{"formula": "orthorhombic SnGa2Sr3Ge", "sg": "Imm2", "xc": "SevenNet-l3i5 (machine-learned potential)", "atomic volume [A^3/atom]": 29.9}
{"formula": "monoclinic Sc2SeS2", "sg": "Pm", "xc": "ωB97X", "remark": "doubtful: it includes the strain energy of another functional's geometry", "E_mix (ref. Sc2Se3 and Sc2S3, both P21/m) [meV per atom]": 6.997}
{"formula": "B4 magnesium selenide", "case": "biaxial ε∥ = +1.2%, (11-20) plane", "xc": "PET-OMat-S (machine-learned potential)", "atomic volume [A^3/atom]": 27.3}
{"formula": "tetragonal Zn3AuLa", "sg": "I4mm", "case": "in the SrAuZn3 lattice", "xc": "r²SCAN", "c-axis resistivity scaling figure of merit (ρ0λ) [10⁻¹⁶ Ω m²]": 15.45}
{"formula": "tetragonal AuAgRh2Hf8", "sg": "I4/mmm", "xc": "HISS", "atomic volume [A^3/atom]": 19.7}
{"formula": "stannite copper zinc germanium selenide", "case": "+3.6% [001]/[100] shear strain", "xc": "CAM-B3LYP", "calculated Eg^dir [eV]": 3.355, "strain energy [meV per atom]": 4.036, "σ_shear [GPa]": 1.608, "measured": "unstrained Cu2ZnGeSe4 (I-4): band gap 1.38 eV (powder, diffuse reflectance)"}
{"formula": "tetragonal Rh4Cr", "sg": "I4/m", "xc": "SevenNet-0 (machine-learned potential)", "heat of formation [eV atom⁻¹]": -0.09}
{"formula": "tetragonal Ni2NbSi2", "sg": "I4/mmm", "xc": "MACE-MPA-0 (machine-learned potential)", "Hill-averaged shear modulus GH [GPa]": 71.77, "Young's modulus (Voigt–Reuss–Hill average) [GPa]": 190.4, "elastic constant C11 [GPa]": 242.1, "elastic constant C12 [GPa]": 150.5, "elastic constant C13 [GPa]": 146.7, "elastic constant C33 [GPa]": 281.3}
{"formula": "HfO2", "sg": "P42/nmc", "case": "-1% uniaxial strain along [110]", "xc": "GGA-PBEsol", "remark": "without LO-TO splitting", "top zone-centre optical mode [cm-1]": 671, "measured": "unstrained HfO2 (P21/c): highest zone-centre phonon 773 cm⁻¹ (Raman scattering)"}
{"formula": "tetragonal MnLaSi3", "sg": "I4mm", "xc": "mBEEF", "heat of formation [eV atom⁻¹]": -0.26}
{"formula": "Zn2BiSbO6", "sg": "R-3", "xc": "GGA-PBEsol", "remark": "doubtful: two programs disagree under PBEsol", "frequency of the lowest Γ-point optical mode (negative values denote imaginary frequencies) [cm-1]": 41.73}
{"formula": "orthorhombic HfSc3N4", "sg": "Cmmm", "xc": "MS1", "calculated band-gap energy [eV]": 0.00}
{"formula": "MgSnSeO6", "sg": "P312", "xc": "PBEsol+D3(BJ)", "heat of formation [eV atom⁻¹]": -1.36}
{"formula": "cubic Hf3Ge", "sg": "Pm-3m", "xc": "r²SCAN", "atomic volume [A^3/atom]": 19.7}
{"formula": "trigonal In2NAs", "sg": "P3m1", "case": "biaxial ε∥ = -3%, (10-10) plane", "xc": "r²SCAN", "c-axis lattice parameter [Å]": 6.366, "theoretical density [g/cm³]": 6.337, "mean nearest-neighbour distance [Å]": 2.269, "shortest center-to-vertex distance in the In coordination polyhedron [Å]": 2.145, "longest In bond length in the first coordination shell [Å]": 2.359, "strain perpendicular to the (10-10) plane [%]": 3.250}
{"formula": "tetragonal YSi2TaO8", "sg": "I-4m2", "xc": "B1WC", "calculated Eg^dir [eV]": 5.056}
{"formula": "tetragonal magnesium germanide", "sg": "P4/nmm", "xc": "PET-OMAD-S (machine-learned potential)", "atomic volume [A^3/atom]": 20.2}
{"formula": "AsSCl", "sg": "P3m1", "case": "on the lattice of SbSCl", "xc": "HSEsol", "calculated band-gap energy [eV]": 1.69}
{"formula": "rhombohedral ZnPdY2O6", "sg": "R-3", "xc": "LDA (VWN)", "calculated band-gap energy [eV]": 1.65}
{"formula": "Ga5P3As2", "sg": "Cm", "xc": "GGA-PBEsol", "orientationally averaged effective hole mass (harmonic average) [m_e]": 0.170, "Hill-averaged shear modulus GH [GPa]": 48.98, "Young's modulus (Voigt–Reuss–Hill average) [GPa]": 121.6, "Hill-averaged Poisson ratio": 0.241, "Vickers hardness (empirical model) [GPa]": 7.396}
{"formula": "monoclinic NbOClBr2", "sg": "C2", "case": "uniaxial strain ∥ [100]: -2.4%, transverse dimensions constant", "xc": "r²SCAN+D3(BJ)", "frequency of the lowest Γ-point optical mode (negative values denote imaginary frequencies) [cm-1]": 41.88}
{"formula": "antiperovskite Mn3PtN", "sg": "Pm-3m", "xc": "rVV10", "remark": "not the ground state", "density of states within about 0.2 eV of the Fermi energy [states/eV per atom]": 0.828, "spin polarization near EF [%]": 43.55, "largest on-site spin moment [Bohr magnetons]": 3.049}
{"formula": "monoclinic BiGa2SbS4", "sg": "P2", "xc": "HSE", "heat of formation [eV atom⁻¹]": -0.44}
{"formula": "trigonal Al5InP3Sb3", "sg": "P3m1", "xc": "GGA-PBEsol", "bulk modulus B0 [GPa]": 61}